How well do first-principles methods describe Np (Pnma)?

Bulk modulus: expt.: 118 GPa (α, 298 K, high-pressure X-ray diffraction); 119 GPa (polycrystal, 298 K, From ultrasonic speeds); 117 GPa (polycrystal, 298 K, ultrasonic pulse overlap) | calculated: CHGNet 0.3.0 (machine-learned potential) 202.9 GPa; r2SCAN meta-GGA 157 GPa; GGA-PBEsol 199.4 GPa
Poisson's ratio: expt.: 0.22 (polycrystal, 298 K, From ultrasonic longitudinal and shear speeds) | calculated: r2SCAN meta-GGA 0.218; GGA-PBEsol 0.238; CHGNet 0.3.0 (machine-learned potential) 0.422
Transverse speed of sound: expt.: 2 km/s (polycrystal, 298 K, Ultrasonic pulse overlap) | calculated: GGA-PBEsol 2.38 km/s; CHGNet 0.3.0 (machine-learned potential) 1.247 km/s; r2SCAN meta-GGA 2.24 km/s
Density: expt.: 20.45 g/cm³ (α, 293 K, X-ray); 20.25 g/cm³ (α, 298 K, direct measurement); 20.4 g/cm³ (orthorhombic); 20.2 g/cm³ (298 K) | calculated: r2SCAN meta-GGA 21.66 g/cm³; GGA-PBEsol 22.33 g/cm³
Cohesive energy: expt.: 110 kcal/mol, or 4.77 eV per atom (sublimation enthalpy at 298 K, effusion); 464.8 kJ/mol, or 4.817 eV per atom (enthalpy of atomisation); 4.55 eV per atom (0 K); 456 kJ/mol, or 4.73 eV per atom (0 K) | calculated: r2SCAN meta-GGA 4.36 eV/atom
Shear modulus: expt.: 82 GPa (polycrystal, 298 K, From ultrasonic shear speed); 82.8 GPa (polycrystal, 298 K, ultrasonic pulse overlap) | calculated: GGA-PBEsol 126.4 GPa; r2SCAN meta-GGA 108 GPa; CHGNet 0.3.0 (machine-learned potential) 33.18 GPa
Debye temperature: expt.: 188 K (determined at low temperature); 163 K (298 K, calorimetric) | calculated: CHGNet 0.3.0 (machine-learned potential) 159.6 K; r2SCAN meta-GGA 280 K; GGA-PBEsol 301.8 K
Young's modulus: expt.: 200 GPa (polycrystal, 298 K, From ultrasonic longitudinal and shear speeds) | calculated: GGA-PBEsol 313.1 GPa; CHGNet 0.3.0 (machine-learned potential) 94.41 GPa; r2SCAN meta-GGA 265 GPa
Band gap: expt.: 0 eV (a metal, no gap) | calculated: OFR2 0.00 eV; r²SCAN+SOC 0.00 eV; LDA+SOC 0.00 eV; BEEF-vdW 0.00 eV; HSE06 hybrid DFT 0.00 eV; PBEsol+SOC 0.00 eV; r2SCAN meta-GGA 0.00 eV; GGA-PBEsol 0.00 eV; LDA (VWN) 0.00 eV; MVS 0.00 eV
Longitudinal speed of sound: expt.: 3.34 km/s (polycrystal, 298 K, Ultrasonic pulse overlap) | calculated: GGA-PBEsol 4.059 km/s; CHGNet 0.3.0 (machine-learned potential) 3.404 km/s; r2SCAN meta-GGA 3.73 km/s